OFR2 run on Mg2AuAg [Fm-3m], started as I4/mmm finished: density of states within about 0.2 eV of the Fermi level = 0.272 states/eV per atom, mean Fermi velocity = 12.54 10⁵ m/s, energy relative to the Fm-3m structure = -2.42 meV/atom
DFT-HSE06 run on RuIr3 [Fmmm] finished: density of states within about 0.4 eV of the Fermi level = 0.698 states/eV per atom
DFT (LDA) run on tetragonal FeNi₃ [I4/mmm] finished: density of states within about 0.2 eV of the Fermi level = 1.059 states/eV per atom, mean Fermi velocity = 2.277 10⁵ m/s, spin polarisation near the Fermi level = -64.97 %, largest spin moment on one atom = 2.671 μB; vs experiment: FeNi3 (Pm-3m): ordered moment = 3 μB (for Fe, ordered alloy, approximate value, neutron scattering)
SevenNet-0 (machine-learned potential) run on monoclinic CdPb₃Sn₂S₆ [Pm] finished: volume = 25.8 Å³/atom
DFT (LDA) run on tetragonal WMn₂Pt [P4/mmm] finished: density of states within about 0.2 eV of the Fermi level = 0.926 states/eV per atom, mean Fermi velocity = 3.429 10⁵ m/s, spin polarisation near the Fermi level = -12.14 %, largest spin moment on one atom = 0.793 μB
DFT-PBEsol run on cristobalite-type AlPO₄ [I4̄], +0.75% [100] uniaxial strain finished: computed band gap = 5.72 eV; vs experiment: unstrained AlPO4 (phase not stated): optical gap = 8.1 eV
DFT-r2SCAN run on Al5N2P3 [R3m], -0.8% uniaxial strain along [11-20] finished: lattice constant c = 44.35 Å, density = 2.643 g/cm³, mean distance to the nearest neighbour = 2.084 Å, shortest distance from N to its first shell of neighbours = 1.893 Å, longest distance from N to its first shell of neighbours = 2.129 Å, mean transverse strain = 0.198 %
PET-OMat-S (machine-learned potential) run on rhombohedral Ti₃N₂ [R3̄m], in the unit cell of Hf₃N₂ finished: lowest optical phonon at the zone centre (negative if imaginary) = 116.2 cm⁻¹
DFT-r2SCAN run on MgHgZnSe3 [Pmm2] finished: mean electron effective mass = 0.12 m_e
DFT-PBEsol run on rhombohedral ordered Cd₀.₈Mg₀.₂S₀.₈Se₀.₂ [R3m] finished: elastic Debye temperature = 223.3 K
HSE06+D3(BJ) run on monoclinic SnPdTe₃S [Cm] (remark: doubtful) finished: computed band gap = 0.00 eV
DFT-HSE06 run on Co2FeAl [Fm-3m], -1.5% uniaxial strain along [111] finished: density of states within about 0.2 eV of the Fermi level = 0.286 states/eV per atom, spin polarisation near the Fermi level = -1.83 %, largest spin moment on one atom = 3.171 μB, energy relative to the unstrained cell = 2.507 meV/atom, uniaxial stress, positive in tension = -5.479 GPa; vs experiment: CoFe0.5Al0.5 (Pm-3m): ordered moment = 2.68 μB (film, 10 nm, for Fe, 300 K, XMCD sum rules)
BLYP+D3(BJ)+SOC run on cubic AgCdIrH₆ [F4̄3m] finished: hole mass (harmonic mean over directions) = 1.183 m_e, elastic constant C11 = 92.10 GPa, elastic constant C12 = 67.72 GPa, elastic constant C44 = -3.11 GPa
BLYP+D3(BJ) run on tetragonal ordered ZnSe₀.₁₂₅Te₀.₈₇₅ [P4̄m2] finished: hole mass (harmonic mean over directions) = 0.199 m_e
SCAN run on hexagonal ordered Sn₀.₂₅Si₀.₇₅ [P6̄m2] finished: density of states within about 0.2 eV of the Fermi level = 0.093 states/eV per atom
PET-OMAD-S (machine-learned potential) run on tetragonal ordered V₃W₀.₅Mo₀.₅ [P4/mmm] finished: formation energy = -0.07 eV/atom